Simulation summary

PBEsol run on Ba5Ga5Si (P-6m2), neutral Ga vacancy (4-fold site), 33-atom cell, from the pure elements finished: formation enthalpy = 1.69 eV
HSE06 run on Ti4Pt3 (R-3, No. 148) finished: average DOS within approximately ±0.4 eV of the Fermi level = 0.691 states/eV per atom
r2SCAN+D3(BJ) run on HfTiVSe6 (Cm, No. 8), two-dimensional (2D) nanosheet, 1 layer finished: mean nearest-neighbor separation = 2.552 Å, thickness d from the bottommost to the topmost atom = 3.183 Å, cell parameter a = 3.572 Å, lattice constant b = 18.51 Å
r²SCAN run on Y4Cu2ZnGa (R-3m, No. 166), Pb_Ga, 1 in 4 finished: average DOS within approximately ±0.4 eV of the Fermi level = 0.682 states/eV per atom
r2SCAN+SOC run on Zr2Pd9Zn (P4/mmm, No. 123), Ti_Zr, 1 in 4 finished: average DOS within approximately ±0.4 eV of the Fermi level = 0.485 states/eV per atom
LDA run on ordered GaTe0.25Se0.25S0.5 (Cm, No. 8) finished: formation energy from the elements = -0.54 eV/atom
HSE06 run on ThSi2-type YSi2 (I41/amd), Mn substituting for Y, 1 in 10 finished: average DOS within approximately ±0.4 eV of the Fermi level = 0.353 states/eV per atom, spin polarisation near the Fermi level = -0.04 %, total magnetic moment per cell = 4.417 Bohr magnetons, highest spin magnetic moment among all atomic sites = 4.384 Bohr magnetons
PBEsol run on CoPt3 (Pm-3m) finished: cell parameter a = 3.830 Å [experimental value: a = 3.83 Å (cP4)]
r²SCAN run on CaHf3N4 (P63/mmc, No. 194), Na_Ca, 1 in 6 finished: cell parameter a = 3.226 Å, cell length c = 21.73 Å, mean distance between the dopant and its 6 nearest neighbours = 2.519 Å, change in cell volume per atom = -0.019 %
PBEsol run on Hf4Co7Ge6 (Im-3m, No. 229) finished: average DOS within approximately ±0.4 eV of the Fermi level = 0.514 states/eV per atom
PET-MAD-S 1.6 (machine-learned potential) run on Hg4SSe2Te (I-42m), neutral Hg-on-Se antisite, 32-atom cell, from the pure elements finished: formation enthalpy = 1.55 eV
r²SCAN run on γ-WO3, La_W (site 2 of 2), 1 in 8 finished: calculated largest energy gap near the Fermi level = 0.704 eV, calculated E_LUMO − E_HOMO = 0.704 eV [experimental value: undoped WO3 (P21/c): band gap = 2.7 eV]
r2SCAN-L run on TaPd(110) slab (P4/mmm, No. 123), 9.8 Å film finished: work function = 4.21 eV
PBEsol run on CsBr3(010) slab (Pnma, No. 62), 9.8 Å film finished: ionisation energy = 5.93 eV
HSE06 run on Ta2Se3 (P21/m), (010) surface, 5.0 Å film (remark: doubtful: it includes the strain energy of another functional's geometry) finished: surface energy per unit area = 0.67 J/m2
PET-MAD-S 1.6 (machine-learned potential) run on Zr4NbN4 (I4/m, No. 87) finished: volume = 13.1 Å3/atom
PBEsol run on Ni5CuAl4(101) slab (P4/mmm, No. 123), 11.3 Å film finished: average DOS within approximately ±0.2 eV of the Fermi level = 0.535 states/eV per atom
PBEsol run on Au2Cu (I4/mmm), Hg substituting for Au, 1 in 18 finished: average DOS within approximately ±0.4 eV of the Fermi level = 0.278 states/eV per atom
r²SCAN run on Ca2Pt2Ge (Fdd2, No. 43), Ge_Pt[0], 30-atom cell finished: average DOS within approximately ±0.4 eV of the Fermi level = 0.357 states/eV per atom
r2SCAN+SOC run on MoNi9Ga2 (P4/mmm, No. 123), V_Ga[0], 48-atom cell finished: average DOS within approximately ±0.4 eV of the Fermi level = 0.809 states/eV per atom
r²SCAN run on BaY2O4 (Fd-3m, No. 227), Y_i[0], 28-atom cell (remark: doubtful) finished: total magnetic moment per cell = 0.967 Bohr magnetons
SevenNet-l3i5 (machine-learned potential) run on Ti5VAu2 (P-4m2, No. 115), v_Au[0], 32-atom cell, from the pure elements finished: formation enthalpy = 3.16 eV
SevenNet-0 (machine-learned potential) run on YSc5AlN7 (Cm), C substituting for N (site 2 of 7), 1 in 14 finished: energy of substitution = 2.91 eV
HSE06 run on CsZnInCl6 (P312, No. 149) finished: calculated largest energy gap near the Fermi level = 5.224 eV, calculated E_LUMO − E_HOMO = 5.224 eV
HSE06 run on MgTa2N4 (Cmcm, No. 63) finished: calculated largest energy gap near the Fermi level = 1.295 eV, calculated E_LUMO − E_HOMO = 1.295 eV
HSE06 run on Y2AgSe(001) slab (Cmcm, No. 63), 6.2 Å film finished: work function = 2.96 eV
MACE-MPA-0 (machine-learned potential) run on AlAsO4 (Cmmm, No. 65) finished: formation energy from the elements = -2.10 eV/atom [experimental value: AlAsO4 (P3121): formation enthalpy = -1431.1 kJ/mol, or -2.4721 eV/atom (298.15 K)]
N12-SX run on CsAlSe2(110) slab (Ama2, No. 40), 11.0 Å film finished: calculated band gap E_g = 3.32 eV
r²SCAN run on Au3In4Bi3 (P3m1, No. 156) finished: formation energy from the elements = -0.06 eV/atom
PET-OMat-S (machine-learned potential) run on CoAg3Cu2 (C2/m, No. 12) finished: volume = 14.8 Å3/atom
HSE06 run on CaGe3(101) slab (I4/mmm, No. 139), 12.6 Å film finished: calculated band gap E_g = 0.00 eV [experimental value: bulk CaGe3 (I4/mmm): band gap = 0 eV (a metal, no gap)]
r²SCAN run on Hf4SiN3 (P63/mmc, No. 194) finished: average DOS within approximately ±0.4 eV of the Fermi level = 0.360 states/eV per atom